As measured, Cs2CoCl4 (Pnma) has a refractive index of 1.596 (powder, at 589 nm, greatest principal value, grain immersion in white light). r2SCAN+U+rVV10 and HSE06 gives orthorhombic Cs<sub>2</sub>CoCl<sub>4</sub> [Pnma] an electronic permittivity of 2.65, an ionic permittivity of 3.75, a refractive index of 1.63, a birefringence of 0.014, a reflectance below the gap of 0.057 and an electronic polarisability of 19.0 Å³ per formula unit.
r2SCAN gives CaMgGeO<sub>4</sub> olivine an electronic permittivity of 2.97, an ionic permittivity of 4.50, a refractive index of 1.72, a birefringence of 0.040, a reflectance below the gap of 0.071 and an electronic polarisability of 8.48 Å³ per formula unit.